* Y₂Pt₆Si (C2/m), (001) facet, 11.7 Å thin film: r²SCAN DOS near E_F (about ±0.2 eV) 0.387 states/eV per atom
* Sb₂SeTe₂ (Pnma), v_Sb (q = 0) (2-fold site), 40-atom simulation cell, with respect to the elemental phases: PET-OMat-S (machine-learned potential) E_form 1.69 eV
* Ir2CuZn (P4mm), (110) surface, 7.7 Å film: BEEF-vdW (remark: doubtful: it includes the strain energy of another functional's geometry) γ_surf 2.05 J m-2
* IrRu₈ (C2/m): GFN1-xTB (tight binding) atomic volume 14.1 Å3/atom
* WTiIr₂O₈ (Cmm2): LAK DOS near E_F (about ±0.4 eV) 0.042 states/eV per atom
* CdI2-type SiS₂: HSE06+D3 unit cell dimension a 3.257 Å, c lattice constant 5.967 Å
* SrMgAgAl₂ (Imm2), v_Al (q = 0) (5-fold site), 25-atom simulation cell, with respect to the elemental phases: GGA-PBEsol E_form 1.00 eV
* CdZn₃Se₄ (Pmm2), In_Zn (site 2 of 2), substituted fraction x = 1/12: HSE theoretical width of the largest electronic gap close to E_F 1.716 eV, theoretical gap between the highest occupied and lowest unoccupied levels 0.000 eV; vs lab value: CdZn3Se4 (alloy, F-43m): band gap 2.46 eV (film, 15 K, photoluminescence)
* Pt₄Ag₂Se₅S (Cm): r²SCAN (remark: doubtful: the gap is so narrow that the bands may be inverted) m_e* 0.17 m₀
* SrH₂PbO₂Br₂ (Cm), (010) facet, 8.1 Å thin film: MACE-MPA-0 (machine-learned potential) γ_surf 0.37 J m-2
* Mg₂ZrRh (C2/m), v_Rh (q = 0), 32-atom host supercell: SCAN+rVV10 DOS near E_F (about ±0.4 eV) 0.559 states/eV per atom
* Ba6IrPtAu2 (R3), neutral Pt interstitial, 30-atom cell: vdW-DF DOS near E_F (about ±0.4 eV) 0.578 states/eV per atom